First-principles data

Fe₂KS₃ [Cmcm] / DFT (r2SCAN) / volume 25 Å³/atom; vs observed: volume = 22.56 Å³/atom (diffraction)
AuClTe₂ [Cmcm] / r2SCAN+D4 / volume 29 Å³/atom; vs observed: volume = 26.16 Å³/atom (diffraction)
Cl₆FeMnRh [Pnn2] / r2SCAN+rVV10 / volume 21 Å³/atom
BaNaP [P6̄2m] / HSEsol / volume 28 Å³/atom; vs observed: volume = 28.37 Å³/atom (diffraction)
CoK₂S₂ [Ibam] / DFT (r2SCAN) / volume 26 Å³/atom
Cl₆In₃Y [P2₁] / r2SCAN+rVV10 / volume 30 Å³/atom
CuNTi₂ [P6₃/mmc] / r2SCAN+rVV10 / volume 12 Å³/atom
half-Heusler PtSbSc / DFT (r2SCAN) / volume 21 Å³/atom
lutetium oxychloride [P4/nmm] / DFT (r2SCAN) / volume 17 Å³/atom
Be₄MoTa [F4̄3m] / DFT (r2SCAN) / volume 11 Å³/atom
Al₂O₇PbSb₂ [R32] / DFT (r2SCAN) / volume 16 Å³/atom
AsCaRu₂Si [P4/mmm] / r2SCAN+rVV10 / volume 17 Å³/atom
BeF₉Ni₂ [P1] / r2SCAN+U / volume 11 Å³/atom
hexagonal CsNiF3 [P63/mmc] / DFT (r2SCAN) / volume 18 Å³/atom; vs observed: volume = 17.60 Å³/atom (diffraction)
CsInSe₂ [I4/mcm] / r2SCANh / volume 34 Å³/atom
P₄S₂Se₂ [Cmc2₁] / r2SCAN+rVV10 / volume 27 Å³/atom
BeNi₂Re₂Si [Cmcm] / DFT (r2SCAN) / volume 11 Å³/atom
gallium oxyhydroxide [Cm] / DFT (r2SCAN) / volume 8 Å³/atom; vs observed: GaO(OH) (Pnma): volume = 8.22 Å³/atom (293 K, diffraction)
Cr₃Na₃O₁₀Ti₂ [Cm] / DFT (r2SCAN) / volume 12 Å³/atom
GeLaTi [I4/mmm] / DFT (PBE) / volume 24 Å³/atom
BrI₃Ta [C2/m] / r2SCAN+rVV10 / volume 35 Å³/atom
Eu₂Na₂O₁₀Ti₃ [I4/mmm] / DFT (r2SCAN) / volume 12 Å³/atom
Br₄MnTl [R3̄] / DFT (r2SCAN) / volume 32 Å³/atom
As2Te2Se [Cm] / r2SCAN+D4 / volume 34 Å³/atom